crystal, symmetry, system, measured, theory, remark, result
WZ indium(III) phosphide, -, uniaxial strain ε = +4.5% along [0001], unstrained InP (F-43m): volume 25.03 Å³/atom (diffraction), GFN1-xTB (tight binding), -, mean atomic volume 27.3 Å^3/atom
ordered InTe0.5S0.5, "Ima2, orthorhombic", -, -, MACE-MPA-0 (machine-learned potential), doubtful: it relaxed to a cell whose proportions differ from the given one's by over 8%, heat of formation -0.36 eV/atom
Heusler MnCo2Si, -, -, -, r2SCAN, -, bulk modulus K 237 GPa
Ga1 In1 Te3, "R32, rhombohedral", -, -, MACE-MPA-0 (machine-learned potential), -, heat of formation -0.18 eV/atom
ordered GaP0.6As0.4, "R3m, rhombohedral", -, -, PET-OMat-S+D3(BJ) (machine-learned potential), -, mean atomic volume 21.2 Å^3/atom
Al2 La1 O6 Y1, "I-42m, tetragonal", -, -, PBE, doubtful, harmonic mean of the directional hole effective masses 1.082 m0
MnCoPdNi, Pmm2, -1% biaxial strain in the (001) plane, -, LDA, -, net spin moment 1.22 μB per atom
Al3 Co1 Ta1 Ti1, "Amm2, orthorhombic", "(010)-plane biaxial strain: +2.25%, cell clamped out of plane", -, r2SCAN, -, ⟨d_NN⟩ 2.660 Å; minimum distance from Ta to its nearest neighbors 2.757 Å; first-shell Ta bond distance (max.) 3.051 Å